DFT results

compound, space group, measured, method, volume [Å³/atom]
C2H5ClN4, P21/c, "volume = 11.15 Å³/atom (293 K, diffraction)", r2SCAN+rVV10, 10.6
tetragonal Rb2NiBr4Cl2, I4/mmm, -, r2SCAN+U+rVV10, 27.6
ErCu3O2(SeO3)2Cl, Pmmn, "volume = 13.80 Å³/atom (293 K, diffraction)", r2SCAN+U, 13.7
Li3BiO(OH)4·2H2O, P-1, -, r2SCAN+rVV10, 8.0
PtCu6Zn, P4/mmm, -, r²SCAN, 12.2
monoclinic La2Mg3Zn2, C2/m, -, r²SCAN, 25.4
tetragonal CrNi6Ag, P4/mmm, -, r²SCAN, 11.5
Ni15AlSn4, P4/mmm, -, r²SCAN, 12.2
rhombohedral MgAg4P2, R-3m, -, r²SCAN, 17.6
orthorhombic Cs4V2O3S4, Pnma, volume = 27.52 Å³/atom (diffraction), r2SCAN+rVV10, 27.2
hexagonal C6H9N3S3, P6_3/m, "volume = 11.34 Å³/atom (293 K, diffraction)", r2SCAN+rVV10, 10.5
tetragonal Na2VPN4, I-4, -, r²SCAN, 12.4
BaSr2Cd4, Immm, -, r²SCAN, 34.6
orthorhombic Zr3Rh, Cmcm, -, r²SCAN, 20.9
orthorhombic Ca3Rh, Pnma, -, r²SCAN, 29.6
orthorhombic CsNdZnSe3, Cmcm, -, r2SCAN+rVV10, 31.1